{"compound": "ordered Ge0.25Si0.75", "space_group": "Pmma, #51", "method": "GFN1-xTB (tight binding)", "mean atomic volume [Å3/atom]": 22}
{"compound": "CdPbTe2", "space_group": "R3m, #160", "method": "PW91", "mean atomic volume [Å3/atom]": 42}
{"compound": "Zn5Sn", "space_group": "R32, #155", "system": "under 10 GPa", "method": "DFT-LDA", "mean atomic volume [Å3/atom]": 15}
{"compound": "GaAl2N2Sb", "space_group": "P3m1, #156", "method": "DFT-LDA", "mean atomic volume [Å3/atom]": 15}
{"compound": "YGaGe", "space_group": "P-62m, #189", "method": "PET-OMAD-S (machine-learned potential)", "mean atomic volume [Å3/atom]": 20}
{"compound": "PtCu2Al6", "space_group": "I4/mmm, #139", "system": "under 3 GPa", "method": "MS2", "mean atomic volume [Å3/atom]": 16}
{"compound": "Bi2Te", "space_group": "P-3m1, #164", "system": "under biaxial strain of -0.75% in the (0001) plane", "method": "DFT-LDA", "mean atomic volume [Å3/atom]": 33}
{"compound": "InGa2P3", "space_group": "R3", "system": "at 4.5 GPa", "method": "GFN1-xTB (tight binding)", "mean atomic volume [Å3/atom]": 22}
{"compound": "příbramite (CuSbSe2)", "space_group": "Pnma, #62", "method": "PET-MAD-S 1.6 (machine-learned potential)", "mean atomic volume [Å3/atom]": 24}
{"compound": "HfSnO4", "space_group": "Cm", "method": "DFT (r2SCAN)", "mean atomic volume [Å3/atom]": 14}
{"compound": "PtNiGa2", "space_group": "P4/mmm, #123", "system": "under biaxial strain of +1.2% in the (001) plane", "method": "DFT (PBEsol)", "mean atomic volume [Å3/atom]": 13}
{"compound": "AuCu3-type LaPd3", "system": "under biaxial strain of -3% in the (001) plane", "method": "PET-MAD-S 1.6 (machine-learned potential)", "mean atomic volume [Å3/atom]": 18, "measured": "unstrained LaPd3 (Pm-3m): volume 18.85 Å³/atom (diffraction)"}
{"compound": "cubic BAs", "system": "under biaxial strain of -0.8% in the (001) plane", "method": "DFT (PBEsol)", "mean atomic volume [Å3/atom]": 13, "measured": "unstrained BAs (F-43m): volume 13.63 Å³/atom (diffraction)"}
{"compound": "ordered Sn0.5Si0.5O2", "space_group": "F-43m, #216", "method": "PBE+U", "mean atomic volume [Å3/atom]": 23}
{"compound": "diamond-cubic Ge", "space_group": "Fd-3m, #227", "method": "optB88-vdW", "mean atomic volume [Å3/atom]": 24, "measured": "volume 22.64 Å³/atom (298 K, diffraction)"}
{"compound": "In2AlN3", "space_group": "P3m1, #156", "system": "under biaxial strain of -2% in the (0001) plane", "method": "PBEsol+D3", "mean atomic volume [Å3/atom]": 13}
{"compound": "TiPdZn2", "space_group": "P4/mmm, #123", "system": "under biaxial strain of +1.6% in the (100) plane", "method": "DFT (PBEsol)", "mean atomic volume [Å3/atom]": 14}
{"compound": "Ti2IrPdSi4", "space_group": "Pm, #6", "system": "under biaxial strain of -1.5% in the (001) plane", "method": "DFT (PBE)", "mean atomic volume [Å3/atom]": 15}
{"compound": "Sc3Ga2AlN6", "space_group": "Cm", "system": "at 16 GPa", "method": "PET-OMat-S (machine-learned potential)", "mean atomic volume [Å3/atom]": 11}
{"compound": "Pt6GaAl", "space_group": "P4/mmm", "system": "at 1.5 GPa", "method": "DFT (PBEsol)", "mean atomic volume [Å3/atom]": 15}
{"compound": "Pt2PdNiGe4", "space_group": "Pm", "system": "-4.5% uniaxial strain along [001]", "method": "DFT (PBE)", "mean atomic volume [Å3/atom]": 16}
{"compound": "fcc Ir", "space_group": "Fm-3m, #225", "method": "revTPSS", "mean atomic volume [Å3/atom]": 14, "measured": "volume 14.15 Å³/atom (diffraction)"}
{"compound": "TaP", "space_group": "P-6m2, #187", "method": "BLYP", "mean atomic volume [Å3/atom]": 17}
{"compound": "In2PN", "space_group": "P-4m2, #115", "method": "LAK", "mean atomic volume [Å3/atom]": 21}
{"compound": "ordered W0.75Mo0.25Se2", "space_group": "P-6m2, #187", "method": "GFN1-xTB (tight binding)", "mean atomic volume [Å3/atom]": 19}
{"compound": "ordered Al1.5Ga0.5S3", "space_group": "R3, #146", "method": "DFT (PBEsol)", "mean atomic volume [Å3/atom]": 17}
{"compound": "Hf2Zr2C3N", "space_group": "R-3m, #166", "system": "under biaxial strain of +0.8% in the (10-10) plane", "method": "DFT (PBE)", "mean atomic volume [Å3/atom]": 13}
{"compound": "In4PAs2Sb", "space_group": "P3m1, #156", "method": "DFT (PBEsol)", "mean atomic volume [Å3/atom]": 29}
{"compound": "C15 ZrIr2", "method": "PET-OMAD-S (machine-learned potential)", "mean atomic volume [Å3/atom]": 17, "measured": "volume 16.61 Å³/atom (diffraction)"}
{"compound": "MnSiO3", "space_group": "R3c, #161", "system": "under 2.5 GPa", "method": "DFT (PBEsol)", "mean atomic volume [Å3/atom]": 9, "measured": "MnSiO3 (P-1) at ambient pressure: volume 11.60 Å³/atom (diffraction)"}
{"compound": "InBSb2", "space_group": "P-4m2, #115", "method": "DFT (r2SCAN)", "mean atomic volume [Å3/atom]": 26}
{"compound": "Hf2SiC3", "space_group": "Cm", "method": "DFT (PBEsol)", "mean atomic volume [Å3/atom]": 12}